Calculated properties

Calculations on Pb3Zn2S5 [Cm] with HSE yield a theoretical maximum gap around the Fermi energy of 1.587 eV and a theoretical electronic gap between occupied and empty levels of 1.587 eV. With HSE, we obtain for CdCrO6I [P312] (remark: not the ground state) a theoretical maximum gap around the Fermi energy of 2.467 eV, a theoretical electronic gap between occupied and empty levels of 2.467 eV and a maximum local spin moment of 2.574 Bohr magnetons. Calculations on a neutral Te vacancy (next to 3 Cd and 1 Mg) in HgCd2MgTe4 [Pm] (32-atom host supercell) with PBEsol+D3(BJ) yield a theoretical maximum gap around the Fermi energy of 0.673 eV and a theoretical electronic gap between occupied and empty levels of 0.673 eV. With HSE, we obtain for Ir substituting for Zn in ZnWO4 [P2/c] (1 in 4) (remark: doubtful) a theoretical maximum gap around the Fermi energy of 2.043 eV, a total spin moment per cell of 0.250 Bohr magnetons and a maximum local spin moment of 0.100 Bohr magnetons. With HSE, we obtain for Sn substituting for Ga (site 3 of 5) in ordered GaP0.8Sb0.2 [Cm] (substituted fraction x = 1/15) a theoretical maximum gap around the Fermi energy of 1.362 eV and a theoretical electronic gap between occupied and empty levels of 0.000 eV. With r²SCAN, we obtain for S substituting for N (4-fold site) in TaLaN2O [Fmm2] (substituted fraction x = 1/12) a theoretical maximum gap around the Fermi energy of 1.023 eV and a theoretical electronic gap between occupied and empty levels of 0.000 eV. Measurements on undoped TaLaN2O (C2/m) find a band gap of 1.99 eV (powder, diffuse reflectance). With HSE, we obtain for Mg substituting for Li in MnLiO2 [Fddd] (substituted fraction x = 1/8) a theoretical maximum gap around the Fermi energy of 2.039 eV, a theoretical electronic gap between occupied and empty levels of 2.039 eV, a total spin moment per cell of 1 Bohr magnetons and a maximum local spin moment of 4.316 Bohr magnetons. Calculations on ilmenite-type SnCaO3 with r²SCAN50 yield a theoretical maximum gap around the Fermi energy of 8.127 eV and a theoretical electronic gap between occupied and empty levels of 8.127 eV. Measurements on it find a band gap of 4.4 eV (powder, optical absorption).